| Crystal | Symmetry | Case | Method | Remark | Result | observed |
|---|---|---|---|---|---|---|
| Pd6IrCr | P4/mmm | - | r2SCAN | doubtful | lowest optical phonon at the zone centre (negative if imaginary) 79.33 cm⁻¹ | - |
| CdGa4Sb4S | R3m | +2.4% uniaxial strain along [11-20], other dimensions held | r2SCAN | - | energy relative to the unstrained cell 4.697 meV/atom; uniaxial stress, positive in tension 2.302 GPa | - |
| Ta2MgO6 | Cmmm | - | PBEsol | - | volume 11.5 Å³/atom | Ta2MgO6 (P42/mnm): volume 11.38 Å³/atom (diffraction) |
| CH7N7O4 | Pc | -3% biaxial strain in the (001) plane | HSE06+D3(BJ) | - | volume 9.2 Å³/atom | unstrained CH7N7O4 (Pc): volume 9.59 Å³/atom (293 K, diffraction) |
| V2FeGa | Ama2 | - | PBEsol | - | density of states within about 0.2 eV of the Fermi level 0.637 states/eV per atom | - |
| Cu2CaAs2 | P4/nmm | - | LDA | - | formation energy -0.55 eV/atom | - |
| GaRuPdHf | F-43m | same cell size and shape as HfPdNiGa | MACE-MPA-0 (machine-learned potential) | - | bulk modulus 209 GPa | - |
| Mo2Ir3Zn | P4/mmm | - | PBEsol | - | volume 14.2 Å³/atom | - |
| ScSb3Se4TeS | Pm | under 1.5 GPa | rev-vdW-DF2 | doubtful: the gap is so narrow that the bands may be crossed or inverted | computed smallest direct gap 0.439 eV | - |
| Bi2FeSrO6 | R3 | under uniaxial strain of +3% in the [0001] direction, other dimensions fixed | HSE06 | - | largest spin moment on one atom 4.185 μB | - |
| ordered CdSn0.5Si0.5As2 | Ama2 | - | r2SCAN | - | density 5.306 g/cm³; mean distance to the nearest neighbour 2.448 Å; lattice constant a 8.515 Å; lattice constant b 8.503 Å; lattice constant c 11.61 Å | - |
| RuSi | P63/mmc | - | TM | - | formation energy -0.44 eV/atom | RuSi (phase not stated): formation enthalpy -67 kJ/mol (298 K) |
| AuFe4Mo | F-43m | (001) plane strained biaxially by +2% | LDA | doubtful | net magnetic moment 0.96 μB/atom | - |
| Hf3SnPb2O9 | P4/mmm | - | MACE-MPA-0 (machine-learned potential) | - | volume 14.3 Å³/atom | - |
| Ag4Li | Immm | - | r2SCAN | - | formation energy -0.08 eV/atom | - |
| SnInPS6 | R3 | - | r2SCAN | - | formation energy -0.30 eV/atom | - |